Computed values

When Al(N3)Cl2 (space group C2/m) is calculated with r2SCAN+rVV10, the E_form is -0.72 eV atom⁻¹.
We ran r2SCAN, averaged at 300 K on PbSb2O6-type SrSb2O6 (space group P-31m) and found that its average effective mass of holes is 5.27 m0.
We ran r²SCAN on beta-SbO2 (space group C2/c) and found that its electron band mass is 0.82 m0.
When ScZrInN (scandium zirconium indium nitride) (space group P6_3mc) is calculated with r²SCAN, the √⟨v_F²⟩ is 6.31 10⁵ m/s and the ratio of the second-smallest to the smallest plasma frequency is 5.1.
We ran HSE06 on K2NiF6 (potassium nickel fluoride) (space group Fm-3m) and found that its computed band gap is 4.74 eV.
We ran HSE06 on CsPSe2 (space group C2/m) and found that its magnetic moment is 0.00 μ_B/atom.
We ran r2SCAN+rVV10 on Ac4 Bi1 O4 Sb3 (space group Pmm2) and found that its theoretical density is 8.12 g/cc, its energy above the convex hull of competing phases is 28 meV atom⁻¹, its energy of cohesion is 5.58 eV atom⁻¹ and its density of states at the Fermi level is 0.17 per eV per atom.
We ran r²SCAN on B2 Cs1 O6 Sb1 (space group Pna2_1) and found that its magnetic moment is 0.00 μ_B/atom.
Experimentally, TiGe (Pnma) has a resistivity of 152.2 μΩ cm (298 K). We ran GGA-PBEsol on TiGe (titanium germanide) (space group Pnma) and found that its resistivity ρ at 300 K is 27.1 μΩ·cm.
Experimentally, Li2AgSb (F-43m) has a volume of 17.83 Å³/atom (diffraction). When Li2AgSb (space group F-43m) is calculated with r2SCAN+rVV10, the average volume per atom is 17.8 A^3/atom.
When CuSeCl7 (space group P1) is calculated with r2SCAN+rVV10, the E_form is -0.52 eV atom⁻¹.
When Cl4 Cs2 F1 Pd1 (space group I4/mmm) is calculated with GGA-PBEsol, the theoretical density is 3.63 g/cc.